rhombohedral LaAlO3 in R-3c, -1.6% uniaxial strain along [0001] | PBEsol (remark: without LO-TO splitting) | highest optical phonon frequency at Γ: 760 1/cm
CuF<sub>3</sub> in P6<sub>3</sub>22, No. 182, -3% biaxial strain in the (10-10) plane, other dimensions held | BLYP+D3(BJ) (remark: without LO-TO splitting) | highest optical phonon frequency at Γ: 525 1/cm
MgZn<sub>3</sub>S<sub>2</sub>Te<sub>2</sub> in R3m, No. 160 | LDA (remark: without LO-TO splitting) | highest optical phonon frequency at Γ: 343 1/cm
V3S2 in I4/mmm | rVV10 (remark: without LO-TO splitting) | highest optical phonon frequency at Γ: 391 1/cm
SrMgGa<sub>3</sub> in I-4m2, No. 119, on the lattice of SrMgAl3 | HSE06 (remark: without LO-TO splitting) | highest optical phonon frequency at Γ: 227 1/cm
InB3N4 in P-43m, at 12 GPa | PBEsol (remark: without LO-TO splitting) | highest optical phonon frequency at Γ: 1037 1/cm
Sb<sub>3</sub>Al<sub>2</sub>P<sub>3</sub>As<sub>2</sub> in Imm2, No. 44 | r2SCAN (remark: without LO-TO splitting) | highest optical phonon frequency at Γ: 422 1/cm
MgLaNi2Bi2 in P-3m1 | PBEsol (remark: without LO-TO splitting) | highest optical phonon frequency at Γ: 229 1/cm
BiNbO<sub>4</sub> in I4<sub>1</sub>/a, No. 88 | PBEsol (remark: without LO-TO splitting) | highest optical phonon frequency at Γ: 769 1/cm [lab value: BiNbO4 (Pnna): highest zone-centre phonon = 894 cm⁻¹ (powder, Raman scattering at room temperature)]
ordered Ge<sub>0.5</sub>Si<sub>5.5</sub>C in R3m, No. 160, -2.4% uniaxial strain along [0001], other dimensions held | PBEsol (remark: without LO-TO splitting) | highest optical phonon frequency at Γ: 747 1/cm
ordered Cd<sub>0.75</sub>Hg<sub>0.25</sub>Te in R3m, No. 160 | r2SCAN (remark: without LO-TO splitting) | highest optical phonon frequency at Γ: 154 1/cm
Bi2Te2O7 in C2/m | MACE-MPA-0 (machine-learned potential) (remark: without LO-TO splitting) | highest optical phonon frequency at Γ: 657 1/cm
InGa<sub>7</sub>Se<sub>6</sub>S<sub>2</sub> in P3m1, No. 156, at 2 GPa | r2SCAN+D3(BJ) (remark: without LO-TO splitting) | highest optical phonon frequency at Γ: 339 1/cm
Ta<sub>2</sub>Cu in I4/mmm, No. 139, on the lattice of Ta2Pt | PBEsol (remark: without LO-TO splitting) | highest optical phonon frequency at Γ: 180 1/cm
NbGe<sub>2</sub> in I4/mmm, No. 139 | PBEsol (remark: without LO-TO splitting) | highest optical phonon frequency at Γ: 220 1/cm
BrCl in Cmcm, -0.5% biaxial strain in the (100) plane | PBEsol+D4 (remark: doubtful: it relaxed to a cell whose proportions differ from the given one's by over 8%; without LO-TO splitting) | highest optical phonon frequency at Γ: 284 1/cm
La2GaAl2Ge in P-6m2, +1% biaxial strain in the (0001) plane | HSE06 (remark: without LO-TO splitting) | highest optical phonon frequency at Γ: 340 1/cm
Ga<sub>3</sub>P<sub>2</sub>As in I-4m2, No. 119, -3% biaxial strain in the (001) plane | PET-OMat-S (machine-learned potential) (remark: without LO-TO splitting) | highest optical phonon frequency at Γ: 370 1/cm
CsIrTe2 in P63/mmc | r2SCAN (remark: without LO-TO splitting) | highest optical phonon frequency at Γ: 173 1/cm
Au<sub>2</sub>AsPS<sub>8</sub> in C2, No. 5 | r2SCAN+D3(BJ) (remark: without LO-TO splitting) | highest optical phonon frequency at Γ: 550 1/cm
W in Pm-3n, -0.75% biaxial strain in the (001) plane | PBEsol (remark: without LO-TO splitting) | highest optical phonon frequency at Γ: 264 1/cm
MgSiO<sub>3</sub> in R32, No. 155, at 8 GPa | PBEsol (remark: without LO-TO splitting) | highest optical phonon frequency at Γ: 842 1/cm [lab value: MgSiO3 (R-3) at ambient pressure: highest zone-centre phonon = 802 cm⁻¹ (powder, 293 K, Raman spectroscopy)]
TaRuNiCu in I-4m2, No. 119 | PBEsol (remark: without LO-TO splitting) | highest optical phonon frequency at Γ: 217 1/cm
Ca<sub>2</sub>ScC<sub>3</sub> in Immm, No. 71 | HSE06 (remark: without LO-TO splitting) | highest optical phonon frequency at Γ: 1454 1/cm
BeCd2Zn2Te5 in R3m, on the lattice of BeHg2Zn2Te5 | PET-OMat-S (machine-learned potential) (remark: without LO-TO splitting) | highest optical phonon frequency at Γ: 460 1/cm
NaBO<sub>2</sub> in Cmc2<sub>1</sub>, No. 36, -3% uniaxial strain along [010] | HSE06 (remark: without LO-TO splitting) | highest optical phonon frequency at Γ: 1489 1/cm
Pb<sub>2</sub>ZnSSe<sub>2</sub> in Imm2, No. 44 | r2SCAN (remark: without LO-TO splitting) | highest optical phonon frequency at Γ: 201 1/cm
GaTaO<sub>4</sub> in F-43m, No. 216, on the lattice of GaVO4 | r2SCAN (remark: without LO-TO splitting) | highest optical phonon frequency at Γ: 1244 1/cm
TaTiW<sub>2</sub> in P2/m, No. 10 | SevenNet-0 (machine-learned potential) (remark: without LO-TO splitting) | highest optical phonon frequency at Γ: 234 1/cm
Zr4Pt3NiGe4 in R3m | PBEsol (remark: without LO-TO splitting) | highest optical phonon frequency at Γ: 264 1/cm
Y5InN6 in P2/m, +0.8% biaxial strain in the (010) plane | PET-OMat-S (machine-learned potential) (remark: without LO-TO splitting) | highest optical phonon frequency at Γ: 544 1/cm
Zr2Ir in I4/mcm, +4.5% shear strain between [100] and [001] | PET-OMat-S (machine-learned potential) (remark: without LO-TO splitting) | highest optical phonon frequency at Γ: 193 1/cm